| Crystal | Symmetry | System | Method | Remark | Result | experiment |
|---|---|---|---|---|---|---|
| vacancy-ordered double perovskite Rb2HfCl6 | Fm-3m | - | DD-PBE0 | - | calculated width of the largest electronic gap close to E_F 7.138 eV; calculated electronic gap between occupied and empty levels 7.138 eV | - |
| Sc2Zn2O5 | R3m, #160 | neutral Zn-on-Sc antisite (5-fold site), 36-atom cell | HSE | - | calculated width of the largest electronic gap close to E_F 3.544 eV; calculated electronic gap between occupied and empty levels 0.297 eV; total spin magnetic moment of the cell 1 Bohr magnetons; largest atomic spin magnetic moment 0.421 Bohr magnetons | - |
| Pb2SeTe | Pm, #6 | - | DFT-LDA | - | calculated width of the largest electronic gap close to E_F 0.678 eV; calculated electronic gap between occupied and empty levels 0.678 eV | PbSe0.5Te0.5 (alloy, Fm-3m): band gap 0.3 eV (300 K, optical gap) |
| CdZn6O7 | Imm2, #44 | neutral O-site vacancy (site 4 of 4), 28-atom cell | HSE | - | calculated width of the largest electronic gap close to E_F 1.667 eV; calculated electronic gap between occupied and empty levels 1.667 eV | - |
| TiVRhGa | F-43m, #216 | Ru at the Rh position, 1 in 8 | HSE | doubtful: the moment doesn't fit the electron count, so bands are partly filled on this k-mesh | calculated width of the largest electronic gap close to E_F 0.637 eV; calculated electronic gap between occupied and empty levels 0.000 eV; total spin magnetic moment of the cell 23.75 Bohr magnetons; largest atomic spin magnetic moment 2.469 Bohr magnetons | - |
| CdZnGeO4 | Cmcm, #63 | neutral Zn-on-Cd antisite, 28-atom cell | HSE | - | calculated width of the largest electronic gap close to E_F 3.018 eV; calculated electronic gap between occupied and empty levels 3.018 eV | - |
| Cs2InF5 | P4/mmm, #123 | - | GW (G0W0 from r2SCAN) | - | calculated width of the largest electronic gap close to E_F 8.760 eV; calculated electronic gap between occupied and empty levels 8.760 eV | - |
| Rb2HgGeSe4 | I-4, #82 | Sr at the Rb position (8-fold site), 1 in 8 | MS0 | - | calculated width of the largest electronic gap close to E_F 1.396 eV; calculated electronic gap between occupied and empty levels 0.000 eV | - |
| Ga7Te10 | R32 | Fe substituting for Te (site 1 of 5), 1 in 20 | TASK | - | calculated width of the largest electronic gap close to E_F 0.369 eV; calculated electronic gap between occupied and empty levels 0.369 eV | - |
| rock-salt CaO | Fm-3m, #225 | Pd at the Ca position, 1 in 16 | DD-r2SCANH | doubtful | calculated width of the largest electronic gap close to E_F 4.541 eV | undoped CaO (rocksalt, Fm-3m): band gap 6.9 eV |
| HgI2 | - | neutral I-site vacancy (site 1 of 3) in a sheet, 24-atom cell | GGA-PBEsol | - | calculated width of the largest electronic gap close to E_F 1.893 eV; calculated electronic gap between occupied and empty levels 0.000 eV | - |
| K6CdTe4 | P6_3mc, #186 | neutral K-site vacancy (9-fold site), 44-atom cell | N12-SX | - | calculated width of the largest electronic gap close to E_F 2.298 eV; total spin magnetic moment of the cell 1 Bohr magnetons; largest atomic spin magnetic moment 0.111 Bohr magnetons | undoped K6CdTe4 (P63mc): band gap 2.51 eV (powder, optical) |
| Cs2SrF4 | I4/mmm, #139 | Tl at the Cs position, 1 in 10 | r²SCAN | - | calculated width of the largest electronic gap close to E_F 5.780 eV; calculated electronic gap between occupied and empty levels 5.780 eV | - |
| Sr2CoTeO6 | P2_1/c, #14 | Sb at the Co position, 1 in 4 | HSE | - | calculated width of the largest electronic gap close to E_F 1.780 eV; calculated electronic gap between occupied and empty levels 0.000 eV; total spin magnetic moment of the cell 8 Bohr magnetons; largest atomic spin magnetic moment 2.673 Bohr magnetons | - |
| Mg2Mo3O8 | P63mc | Cd substituting for Mo, 1 in 6 | HSE | doubtful: this method may have relaxed the cell to another structure than the given one | calculated width of the largest electronic gap close to E_F 1.684 eV; calculated electronic gap between occupied and empty levels 1.684 eV | - |
| Sc3InAl2N6 | Pmmm, #47 | Hg at the Al position, 1 in 8 | mBEEF | - | calculated width of the largest electronic gap close to E_F 1.014 eV; calculated electronic gap between occupied and empty levels 0.000 eV | - |